| formula | space group | case | lab value | functional | remark | result |
|---|---|---|---|---|---|---|
| spinel MgCr2O4 | - | - | volume 10.32 Å³/atom (293 K, diffraction) | rigid-ion Morse (force field) | not the ground state | mean atomic volume 10.6 Å^3/atom |
| Zr2CSn MAX phase | P63/mmc | Ga on the Sn site, 12.5% Ga-doped | - | r²SCAN | - | density of states within about 0.4 eV of the Fermi energy 0.357 states/eV per atom |
| ZnAl6 | R-3m | Ga on the Al site (site 1 of 3), substituted fraction x = 1/24 | - | PBE | doubtful | unit-cell parameter c 47.98 Å |
| strontiofluorite (SrF2) | - | (311) face, 8.8 Å thin film | SrF2 (Fm-3m): ionisation energy 10.96 eV (printed as work function, counted from valence band top) | r2SCAN+D3(BJ)-ATM | - | valence band maximum below the vacuum level 6.84 eV |
| HfTiO4 | Pmn21 | - | - | optB88-vdW | - | hole effective mass (harmonic mean over directions) 2.012 m₀ |
| MgZnO2 | - | (11-20)-oriented slab, ~8 Å thick ({110} of the parent cubic lattice), outermost Zn replaced by Sn | - | PBEsol | - | average nearest-neighbour interatomic distance 1.952 Å; geometric thickness (center to center of the outermost atoms) 7.247 Å; nearest-neighbor distance between a substituted site and the rest of the film 2.037 Å |
| Al3P2As(010) | Imm2 | 11.8 Å thin film | - | PBEsol | - | conduction band minimum below the vacuum level 4.54 eV |
| InAl2AsSb2(100) | I-4m2 | 4.3 Å thin film | - | LDA | - | conduction band minimum below the vacuum level 4.12 eV |
| hexagonal GdH3O3 | - | neutral O monovacancy, 28-atom supercell, elemental reference states | - | PBE | - | formation energy 3.83 eV |
| SiO2 | - | (001)-oriented slab, ca. 9 Å thick | - | RPBE+D3 | - | valence band maximum below the vacuum level 7.83 eV |
| Ge9Si | Cm | neutral antisite Si on the Ge sublattice (site 2 of 9), 30-atom supercell, Si-rich conditions | - | SevenNet-l3i5 (machine-learned potential) | - | formation energy 0.00 eV |
| CoCu | P-6m2 | - | - | PET-OMat-S (machine-learned potential) | - | formation energy from the elements 0.15 eV per atom |
| TaNiAl2 | I-4m2 | (100) surface, 7.5 Å film | - | LDA | - | density of states within about 0.2 eV of the Fermi energy 0.772 states/eV per atom |
| Pt2Bi3Sb | R-3 | (0001) surface, 7.9 Å film | - | PET-OMat-S (machine-learned potential) | - | surface energy σ 0.36 J/m2 |
| TiNiSi(001) | P4/nmm | 18.6 Å thin film | - | revPBE | doubtful: it includes the strain energy of another functional's geometry | surface energy σ 1.70 J/m2 |
| PbGe2Si3C6 | P31m | - | - | MACE-MPA-0 (machine-learned potential) | - | transverse acoustic velocity vT in polycrystalline form 4.244 km/s; θD from elastic constants 603.4 K |
| YTlBr4(010) | Cmmm | 15.7 Å thin film | - | PBEsol | - | conduction band minimum below the vacuum level 3.62 eV |
| PbBr2(100) | P42/mnm | 7.0 Å thin film | - | HSE06@PBE | doubtful: the step to a band edge, which was taken from another method's bands, may not hold here | conduction band minimum below the vacuum level 3.27 eV |
| 2H-WTe2 | - | atomically thin sheet, 3-layer | - | LDA | - | valence band maximum below the vacuum level 4.79 eV |
| BeZnO2 | P3m1 | Cu on the Be site, substituted fraction x = 1/9 | - | PET-OMat-S (machine-learned potential) | - | substitution energy 4.28 eV |
| vacancy-ordered double perovskite Cs2PbCl6(111) | - | 12.5 Å thin film | - | HSE06@PBE | - | computed energy band gap 2.69 eV |
| InGa3As3Sb | Cm | - | - | PBEsol | - | θD from elastic constants 277.1 K |
| Ga2AlPAs2(010) | Imm2 | 8.0 Å thin film | - | SCAN | - | computed minimum direct band gap 1.703 eV |
| ScIn2AlN4 | - | (010) film, about 8 Å thick (on the ordered crystal's own axes), with As for the outermost N | - | HSEsol | - | valence band maximum below the vacuum level 6.11 eV |
| Ir5CoAl6 | Cmmm | - | - | r²SCAN | - | computed energy band gap 0.00 eV |
| cotunnite-type CaH2 | - | Ba on the Ca site, substituted fraction x = 1/8 | - | PET-OMat-S (machine-learned potential) | - | substitution energy 0.75 eV |
| Sn4S5Se3 | - | atomically thin sheet | - | WC | doubtful | conduction band minimum below the vacuum level 5.23 eV |
| IrPd2Ni3Si3 | Amm2 | - | - | r²SCAN | - | density of states within about 0.4 eV of the Fermi energy 0.370 states/eV per atom; alloy formation enthalpy from the P-62m parent compounds PdNiSi and IrNiSi -5.204 meV atom⁻¹ |
| GeSiN2O(100) | P21 | 14.4 Å thin film | - | PBEsol | - | surface energy σ 1.74 J/m2 |
| BiCl3 | Pm-3m | - | BiCl3 (Pna21): volume 27.58 Å³/atom (diffraction) | PET-MAD-S 1.6 (machine-learned potential) | - | mean atomic volume 39.4 Å^3/atom |
| As2Se3 | C2/m | atomically thin sheet, 3-layer | - | PBE+rVV10L | - | conduction band minimum below the vacuum level 4.49 eV |
| Ag2In5(001) | C2/m | 14.2 Å thin film | - | r²SCAN | doubtful: it includes the strain energy of another functional's geometry | surface energy σ 0.42 J/m2 |